Simulation summary

[r2SCAN meta-GGA] hexagonal Ni₃SnGe (space group P6̄m2): net spin moment = 0.00 μB/atom
[HSE06 hybrid DFT] Tm2SiO5 (space group C2/c): mass per unit volume = 7.17 g cm⁻³, energy relative to competing phases = -23 meV atom⁻¹
[r2SCAN meta-GGA] cubic manganese dioxide (MnO₂) (space group Pa3̄): mass per unit volume = 5.67 g cm⁻³, energy relative to competing phases = 171 meV atom⁻¹, atomization energy per atom = 4.81 eV atom⁻¹ [experimental value: MnO2 (phase not stated): cohesive energy = 1299.1 kJ/mol (298.15 K, atomisation enthalpy at 298 K); MnO2 (pyrolusite, P42/mnm): density = 5.06 g/cm³ (single crystal)]
[r2SCAN+rVV10] orthorhombic ordered BeZr₀.₅Ti₀.₅Te(001) (space group Amm2): surface energy γ = 0.21 J/m^2
[HSE06+D3] Ag2HgGeSe3S (space group Cm): net spin moment = 0.00 μB/atom
[HSE06 hybrid DFT] orthorhombic silver gallium oxide (AgGaO₂) (space group Pna2₁): mean atomic volume = 13.8 Å³ per atom [experimental value: volume = 13.59 Å³/atom (293 K, diffraction)]
[HSE06 hybrid DFT] orthorhombic ordered Mg₀.₂Zn₀.₈O (space group Pna2₁): calculated bandgap = 2.97 eV [experimental value: Mg0.2Zn0.8O (alloy, wurtzite, P63mc): optical gap = 3.75 eV (film, 300 K, nominal composition, Mg fraction 0.1725 by EDX, Tauc plot of absorption)]
[r2SCAN meta-GGA] monoclinic Ba₂BiSbO₆: formation energy from the elements = -2.23 eV atom⁻¹